Crystal & Symmetry & Case & measured & Functional & Result \\
\hline
SbSe$_{2}$ & P$\bar{3}$m1, No. 164 & - & - & rev-vdW-DF2 & V/N 25.8 Å³ per atom \\
W$_{2}$Co$_{8}$NiGa & P3m1, No. 156 & - & - & MACE-MPA-0 (machine-learned potential) & c$_{44}$ 58.03 GPa; ν$_{VRH}$ 0.343; isotropic aggregate V$_{P}$ 5.243 km/s; aggregate shear-wave velocity V$_{S}$ 2.562 km/s; elastic Debye temperature θ$_{D}$ 375.9 K \\
ordered Cd$_{0.375}$Hg$_{0.25}$Zn$_{0.375}$S & P3m1, No. 156 & uniaxial strain ∥ [0001]: -1% & - & GGA-PBEsol & hole conductivity effective mass (directional harmonic mean) 0.267 m_0; strain energy per atom 0.663 meV/atom; uniaxial stress (tension positive) -0.855 GPa \\
RbLaS2 & R-3m, no. 166 & - & RbLaS2 (R-3m): band gap 3.84 eV (doped, band edge in photoluminescence excitation) & M11 & calculated E$_{g}$ 7.93 eV \\